First-principles data

Calculations on Ba2PdPH (space group P2_1/m) with DFT (r2SCAN) yield an atomic volume of 25.6 Å³ per atom.
Calculations on cesium gallium selenide (CsGaSe2) (space group C2/c) with hybrid DFT (HSE06) yield an atomic volume of 36.0 Å³ per atom.
With MACE-MPA-0 (machine-learned potential), we obtain for SrAu3Ga intermetallic (space group P4/nmm) an atomic volume of 23.1 Å³ per atom.
With DFT (r2SCAN), we obtain for CaMgLaPt2 (space group F222) an atomic volume of 23.4 Å³ per atom.
Calculations on magnesium cadmium zinc oxide (MgCd2Zn5O8) (space group Pm) with AM05 yield an atomic volume of 12.8 Å³ per atom.
Calculations on cesium barium zinc sulfide (Cs2BaZn2S4) (space group C2/m) with hybrid DFT (HSE06) yield an atomic volume of 30.5 Å³ per atom.
Calculations on barium strontium tin sulfide (Ba3Sr2SnS6) (space group C2) with hybrid DFT (HSE06) yield an atomic volume of 29.9 Å³ per atom.
Calculations on Sc6TeSe (space group Amm2) with SevenNet-l3i5 (machine-learned potential) yield an atomic volume of 23.0 Å³ per atom.
Calculations on YZnNiGe2 (space group I-4m2) with SevenNet-l3i5 (machine-learned potential) yield an atomic volume of 17.3 Å³ per atom.
With MACE-MPA-0 (machine-learned potential), we obtain for Ta4Nb3WIr2 intermetallic (space group Amm2) an atomic volume of 17.1 Å³ per atom.
With DFT (r2SCAN), we obtain for CoNiCu3Al5 intermetallic (space group P4mm) an atomic volume of 12.4 Å³ per atom.
Calculations on yttrium scandium indium nitride (YScIn2N4) (space group I-4m2) with PET-OMAD-S (machine-learned potential) yield an atomic volume of 12.7 Å³ per atom.
Calculations on Ba3CaTeSe3 (space group Amm2) with DFT (r2SCAN) yield an atomic volume of 35.8 Å³ per atom.
Calculations on HfTiMo2W2O18 (space group I4mm) with PET-OMat-S (machine-learned potential) yield an atomic volume of 14.8 Å³ per atom.
Experiment gives AgCd2GaS4 (Pmn21) a volume of 23.30 Å³/atom (293 K, diffraction). Calculations on silver cadmium gallium sulfide (AgCd2GaS4) (space group I-42m) with hybrid DFT (HSE06) yield an atomic volume of 23.6 Å³ per atom.
With MACE-MPA-0 (machine-learned potential), we obtain for scandium cobalt zinc germanide (ScCo2ZnGe2) (space group P-3m1) an atomic volume of 14.7 Å³ per atom.
With PET-OMat-S (machine-learned potential), we obtain for RuCo4Al5 intermetallic (space group P4/mmm) an atomic volume of 12.0 Å³ per atom.
With DFT (r2SCAN), we obtain for Ba3LaO4 (space group I4/mmm) an atomic volume of 20.0 Å³ per atom.
With DFT (r2SCAN), we obtain for cobalt palladium zirconium silicide (Co3PdZr2Si4) (space group C222) an atomic volume of 13.9 Å³ per atom.
Calculations on TiVNi2Si3Ge (space group C2/m) with DFT (PBEsol) yield an atomic volume of 12.5 Å³ per atom.
With r2SCAN+rVV10, we obtain for zirconium iron silicide (ZrFe4Si2) (space group P4_2/mnm) an atomic volume of 13.2 Å³ per atom.
With DFT (r2SCAN), we obtain for rubidium beryllium arsenide (RbBe4As3) (space group C2/m) an atomic volume of 18.0 Å³ per atom.
With DFT (PBEsol), we obtain for calcium vanadium oxide (Ca3V2O7) (space group I4/mmm) an atomic volume of 11.2 Å³ per atom.
Calculations on cerium yttrium rhodium phosphide (Ce3YRh4P4) (space group C2) with DFT (r2SCAN) yield an atomic volume of 19.0 Å³ per atom.
Calculations on RbTlS (space group P3m1) with MACE-MPA-0+D3(BJ) (machine-learned potential) yield an atomic volume of 33.5 Å³ per atom.
With DFT (PBEsol), we obtain for Fe4RhPt (space group P2/m) an atomic volume of 12.6 Å³ per atom.
Calculations on ordered Mo1.5W1.5Si (space group R32) with DFT (PBEsol) yield an atomic volume of 14.5 Å³ per atom.
With DFT (PBEsol), we obtain for SrGaP2O8 (space group C2/m) an atomic volume of 12.7 Å³ per atom.
With DFT (PBEsol), we obtain for Nb2MoAl12 intermetallic (space group Cm) an atomic volume of 16.5 Å³ per atom.
Calculations on vanadium tin sulfide (VSnS4) (space group P2_1/c) with DFT (PBEsol) yield an atomic volume of 18.7 Å³ per atom.
Calculations on HfZrH4S4 (space group C2/m) with DFT (LDA) yield an atomic volume of 17.3 Å³ per atom.
Calculations on Cs3La3Te5S (space group Cm) with DFT (PBEsol) yield an atomic volume of 40.1 Å³ per atom.